HSEsol run on AuLiS2 (C2/m, #12), (110) surface plane, 12.6 Å film finished: calculated minimum direct band gap = 1.491 eV
DFT (LDA) run on Pb2CdSnTe4 (P4mm), (110) surface, 6.3 Å film finished: calculated minimum direct band gap = 0.543 eV
DFT-HSE06 run on Ba2CN2Br2 (C2/m, #12) finished: calculated minimum direct band gap = 5.160 eV
DFT-HSE06 run on Al2Ge2O7 (P21/c), (010) surface, 4.8 Å film finished: calculated minimum direct band gap = 4.899 eV
HSE06+D3 run on NiO2 (P63mc, #186), 2D sheet, 3 layers finished: calculated minimum direct band gap = 2.988 eV
DFT-HSE06 run on Zn3S2Te (P63mc, #186), (10-10) surface plane, 6.8 Å film finished: calculated minimum direct band gap = 1.520 eV
r2SCAN+SOC run on La2NBi (P4/nmm, #129), (100) surface plane, 4.8 Å film finished: calculated minimum direct band gap = 0.708 eV
DFT-PBEsol run on HgBa2Sb2 (Cmc21, #36), (100) surface plane, 4.9 Å film finished: calculated minimum direct band gap = 1.130 eV
DFT-HSE06 run on TlRbI2 (R3m, #160), (11-20) surface plane, 7.4 Å film finished: calculated minimum direct band gap = 3.485 eV
DFT-HSE06 run on HgCs4P2 (R-3m, #166), (11-20) surface plane, 9.2 Å film finished: calculated minimum direct band gap = 0.888 eV
HISS run on SnGeS2Se2 (P21/m, #11), 2D sheet, 2 layers finished: calculated minimum direct band gap = 1.375 eV, directionally averaged hole effective mass (harmonic mean) = 0.678 m_0
DFT-HSE06 run on YCuOSe (P4/nmm), (100) surface, 5.8 Å film finished: calculated minimum direct band gap = 1.226 eV; vs measured: bulk YCuOSe (tetragonal, P4/nmm): optical gap = 2.58 eV (powder, direct, diffuse reflection)
r2SCAN+D3(BJ) run on ScLa3O6 (Amm2, #38) finished: calculated minimum direct band gap = 4.194 eV
HSEsol run on SbGaTe3 (P21/m, #11), 2D sheet, 1 layer finished: calculated minimum direct band gap = 0.935 eV
DFT-HSE06 run on AuK5P2 (R-3m, #166), (11-20) surface plane, 5.6 Å film finished: calculated minimum direct band gap = 0.327 eV
DFT-HSE06 run on K2HOCl (P21/m, #11), (010) surface plane, 8.3 Å film finished: calculated minimum direct band gap = 4.895 eV
HSEsol run on NaIO3 (Pnma), (100) surface, 6.4 Å film finished: calculated minimum direct band gap = 5.153 eV
HISS+SOC run on BiIrS (Pca21, #29), (100) surface plane, 12.3 Å film finished: calculated minimum direct band gap = 0.937 eV
DFT-HSE06 run on ordered BaSe0.5Te0.5 (R-3m, #166), (11-20) surface plane, 4.8 Å film finished: calculated minimum direct band gap = 3.162 eV
DFT (LDA) run on MoTe2 (P-6m2), sheet, 2 layers finished: calculated minimum direct band gap = 1.071 eV; vs measured: MoTe2 (P63/mmc): smallest direct gap = 1.06 eV (roughly, as the A exciton's energy, at an unstated temperature, by spectroscopic ellipsometry, on exfoliated multilayer flakes)
HSEsol run on Ga5N2P3 (Imm2), (100) surface, 5.4 Å film finished: calculated minimum direct band gap = 1.783 eV
evGW0@r2SCAN run on IrPTe (Pca21, #29) finished: calculated minimum direct band gap = 1.937 eV
DFT-HSE06 run on HgYCsSe3 (Cmcm, #63), (110) surface plane, 8.1 Å film finished: calculated minimum direct band gap = 3.174 eV; vs measured: bulk HgYCsSe3 (Cmcm): band gap = 2.54 eV (single crystal, (001) face, single-crystal optical absorption)
HSE12 run on MgZnS2 (P3m1), (11-20) surface, 7.8 Å film finished: calculated minimum direct band gap = 4.443 eV